BaTi<sub>2</sub>HfO<sub>6</sub> (R32), at 6 gigapascals; PBE; net magnetic moment μ 0.16 μ_B/atom
CoNiCu (C2), -4.5% biaxial strain in the (010) plane, other dimensions held; EAM (force field); energy difference ΔE with respect to the unstrained lattice 64.44 meV/atom; mean in-plane stress σ<sub>∥</sub> (positive = tensile) -22.76 GPa
gallium(III) phosphide (GaP) (P6<sub>3</sub>/mmc); GFN1-xTB (tight binding) (remark: doubtful: it relaxed to a cell whose proportions differ from the given one's by over 8%); volume per atom 30.8 A^3/atom; vs expt.: GaP (F-43m): volume = 20.24 Å³/atom (diffraction)
TaSbSe<sub>5</sub> (I4mm); PBEsol; ΔE<sub>f</sub> 0.10 eV atom⁻¹
RbGaCuN<sub>2</sub> (P-4m2), under uniaxial strain of +2% in the [001] direction; LDA (remark: doubtful); mean lateral strain ε<sub>lat</sub> -0.575 %
TmLa<sub>2</sub>Mn<sub>9</sub>Ga<sub>6</sub> (P6/mmm); PBE; volume per atom 17.2 A^3/atom
InAlPBi (P3m1), using the InAlPSb cell parameters; PBE; density of electronic states g(E) within roughly 0.2 eV on either side of the Fermi level 0.246 states/eV per atom; average Fermi velocity 3.362 10⁵ m/s
sinoite (disilicon dinitride oxide), under uniaxial strain of +2.4% in the [100] direction; LDA; effective mass of electrons 0.48 mₑ
Hf<sub>2</sub>Ta<sub>3</sub>C<sub>5</sub> (C2/m); r²SCAN; Hf-site bond length averaged over the 6 nearest neighbours 2.274 Å
Cs<sub>5</sub>SrCaP<sub>3</sub> (I-4m2); PET-OMat-S+D3(BJ) (machine-learned potential); second-order elastic constant C<sub>44</sub> 9.47 GPa; Poisson's ratio (Voigt–Reuss–Hill average) 0.277; speed of sound (longitudinal, polycrystalline) 3.029 km s⁻¹; polycrystalline shear wave velocity 1.682 km s⁻¹; Debye temperature Θ<sub>D</sub> from the average sound velocity 166.5 K
InAl<sub>2</sub>As<sub>3</sub> (Cm); MACE-MPA-0 (machine-learned potential); softest optical mode frequency at q = 0 (negative if unstable) 47.43 1/cm
CoZnOTe (P3m1); PBEsol; ΔE<sub>f</sub> -0.18 eV atom⁻¹